Calculations on rhombohedral AlPPb [R3m] with SCAN+rVV10 yield a calculated band gap of 0.0 eV.

Calculations on rhombohedral AlBaCu2 [R3m] (in the unit cell of BaMgCu2) with WC yield a density of states within about 0.2 eV of the Fermi level of 0.735 states/eV per atom and a mean Fermi velocity of 4.492 10⁵ m/s.

With HSE06, we obtain for orthorhombic Ca3SeTe2 [Immm] (remark: without LO-TO splitting) a top optical phonon of 194 cm⁻¹.

Calculations on tetragonal PTa [I41md] (-0.8% [110] uniaxial strain) with PET-MAD-S 1.6+D3(BJ) (machine-learned potential) (remark: without LO-TO splitting) yield a top optical phonon of 406 cm⁻¹. In experiments on unstrained PTa (I41md), the highest zone-centre phonon is 411 cm⁻¹ (single crystal, Raman at room temperature).

With PBEsol, we obtain for triclinic PtW [P-1] a longitudinal speed of sound in a polycrystal of 4.464 km/s, a transverse speed of sound in a polycrystal of 1.921 km/s and an elastic Debye temperature of 261.2 K.

With PBEsol, we obtain for fluorite-type Al2Au a volume of 18 Å³ per atom. In the lab, it shows a volume of 18.00 Å³/atom (diffraction).

With r2SCAN, we obtain for tetragonal Ba2FHI2 [P-4m2] a volume of 29 Å³ per atom.

With HSE06, we obtain for MoPt3 [Pmmn] (+1.6% biaxial strain in the (100) plane) a volume of 15 Å³ per atom.